- BaAg4Zn2 (space group I4/mmm): r²SCAN mean Bader basin volume (Ba) 23.6 Å³, mean Bader basin volume (Ag) 21.2 Å³, mean Bader basin volume (Zn) 16.8 Å³
- KN₂SO₂F₅ (space group P2₁/m): r²SCAN+rVV10 density 2.70 g/cm³
- Sr2Pd6Ge3 (space group P-62m): r²SCAN states at the Fermi level per eV per atom of its element (Sr 4d) 0.24, states at the Fermi level per eV per atom of its element (Pd 4d) 0.25, states at the Fermi level per eV per atom of its element (Ge 4s) 0.030, states at the Fermi level per eV per atom of its element (Ge 4p) 0.56
- rubidium copper chloride (RbCu₄Cl₇) (space group Pmn2₁): r²SCAN+U+rVV10 electrons per atom (filled shells, Rb 4p) 6.0, band centre from the Fermi level (filled shells, Rb 4p) -9.90 eV, electrons per atom (filled shells, Cu 3d) 9.6, band centre from the Fermi level (filled shells, Cu 3d) -2.70 eV, electrons per atom (filled shells, Cl 3p) 5.6, band centre from the Fermi level (filled shells, Cl 3p) -3.17 eV
- potassium copper mercury fluoride (K₂CuHgF₆) (space group I4/m): r²SCAN shifted to the HSE06 gap refractive index at long wavelengths 1.58, electronic permittivity 2.51, refractive index at 589 nm 1.61, birefringence at long wavelengths 0.067, birefringence at 589 nm 0.086, Abbe number 24
- Nb₆GaSn intermetallic (space group Amm2): r²SCAN resistivity times mean free path along worst axis 31.3 ×10⁻¹⁶ Ω m²
- barium palladium oxide (Ba₄PdO) (space group Cmcm): r²SCAN mean Bader basin volume (Ba) 51.6 Å³, mean Bader basin volume (Pd) 47.9 Å³, mean Bader basin volume (O) 20.5 Å³
- actinium aluminum vanadium oxide (Ac₂AlVO₆) (space group C2/m): r²SCAN+U electrons per atom (filled shells, V 3d) 3.1, band centre from the valence band top (filled shells, V 3d) -2.36 eV, electrons per atom (filled shells, O 2p) 4.9, band centre from the valence band top (filled shells, O 2p) -3.89 eV
- mercury cadmium sulfide (HgCdS₂) (space group P2₁/m): r²SCAN+rVV10 (remark: elastically unstable) elastic constant (C46) -12.6 GPa
- sodium cerium iodide (Na₂CeI₆) (space group R3̄): r²SCAN+rVV10 mean Bader basin volume (Na) 10.0 Å³, mean Bader basin volume (Ce) 20.3 Å³, mean Bader basin volume (I) 52.2 Å³
- Hg3Se2S (space group Cc): r²SCAN+rVV10 shear modulus 12.7 GPa, Young's modulus 35.3 GPa, Poisson ratio 0.39, density 7.88 g/cm³, hydrostatic bulk modulus 55.8 GPa, universal anisotropy index 1.7
- Ni(BF₄)F (space group C2/c): r²SCAN+U bulk modulus 38 GPa
- wurtzite LaN: HSE computed band gap 2.15 eV
- Ti₂Mn₃Ga intermetallic (space group P6₃/mmc): r²SCAN reflectance (450 nm) 52 %, reflectance (550 nm) 55 %, reflectance (633 nm) 58 %, reflectance (650 nm) 58 %
- La₄RhIrAu₂ intermetallic (space group P2/m): r²SCAN resistivity times mean free path along worst axis 28.1 ×10⁻¹⁶ Ω m²
- Sc₃Mg₂Ag₄ intermetallic (space group P3̄m1): r²SCAN states at the Fermi level per eV per atom of its element (Sc 3d) 1.55, states at the Fermi level per eV per atom of its element (Ag 4d) 0.064
- silver iridium fluoride (AgIrF₆) (space group C2/m): r²SCAN mean Bader charge (Ag) 0.99 e, mean Bader charge (Ir) 2.46 e, mean Bader charge (F) -0.57 e
- C12H24CuN10O8 (space group P-1): HSE sizes of the largest moments within atomic spheres (Cu) 0.77 μB
- magnesium manganese telluride (Mg₂MnTe₃) (space group Cc): r²SCAN+rVV10 electron density of states mass 1.3 m_e, effective density of conduction states at 300 K 3.6e+19 per cm³, distance to the next conduction band of its spin 0.03 eV, hole mass 1.7 m_e, hole density of states mass 4.9 m_e, effective density of valence states at 300 K 2.7e+20 per cm³
- barium calcium lanthanum sulfide (Ba₂CaLaS₄) (space group P2/m): r²SCAN+rVV10 quadrupole coupling size (La) 18.7 MHz, highest NQR line (La) 3.95 MHz
- Hf₂Co₂In intermetallic (space group P4/mbm): r²SCAN bulk modulus 132 GPa
- RbLaGeSe4 (space group P21): r²SCAN+rVV10 quadrupole coupling size (La) 33.0 MHz, highest NQR line (La) 6.89 MHz, field gradient Vzz (Ge) -2.20 ×10²¹ V/m², field gradient's asymmetry (Ge) 0.61, quadrupole coupling size (Ge) 10.4 MHz, highest NQR line (Ge) 1.68 MHz
- Ti6PdGaN2 (space group Fm-3m): r²SCAN interband ε2 (3 eV) 10, interband ε2 (5 eV) 11
- Sn₂OBr₂ (space group C2/m): HSE computed least direct gap 2.27 eV, computed band gap with spin-orbit coupling 2.06 eV, computed least direct gap with spin-orbit coupling 2.24 eV
- indium sulfide (In₂S₃) (space group C2/m): HSE computed least direct gap 1.71 eV, computed band gap with spin-orbit coupling 1.59 eV; vs observed: In2S3 (I41/amd): band gap 2.12 eV (powder, optical characterisation); In2S3 (β, I41/amd): smallest direct gap 2.03 eV (300 K, optical)
- strontium nickel aluminum germanide (Sr₂Ni₄AlGe₃) (space group P4̄m2): r²SCAN quadrupole coupling size (Al) 4.90 MHz, highest NQR line (Al) 1.47 MHz
- neodymium technetium oxide (Nd₆TcO₁₂) (space group R3̄): r²SCAN electron mass (in the ab plane) 9.0 m_e, electron mass (along c) 5.7 m_e
- rubidium potassium chloride (RbK₄Cl₅) (space group C2/m): r²SCAN+rVV10 energy above hull 4 meV/atom, cohesive energy 3.39 eV/atom, density 2.23 g/cm³
- barium silver phosphide (BaAgP) (space group I4₁md): r²SCAN + SOC r2SCAN gap with the coupling 0.46 eV
- calcium ruthenium platinum germanide (CaRuPtGe₂) (space group I4̄m2): r²SCAN mean Bader charge (Ca) 1.44 e, mean Bader charge (Ru) -0.40 e, mean Bader charge (Pt) -1.00 e, mean Bader charge (Ge) -0.01 e
- actinium bismuth telluride (Ac₃Bi₂Te) (space group Immm): r²SCAN+rVV10 unscreened plasma energy of free electrons 3.41 eV, least unscreened plasma energy over polarisations 3.35 eV, lowest plasmon 1.06 eV, width of clear window above plasmon 0.49 eV, sunlight absorbed by an opaque piece 65 %, daylight through a 10 nm film 46 %
- Ta₅W₂ intermetallic (space group R3̄m): r²SCAN colour CIELAB (L*) 76, colour CIELAB (a*) 0.00, colour CIELAB (b*) 0.00, colour CIELAB (C*) 1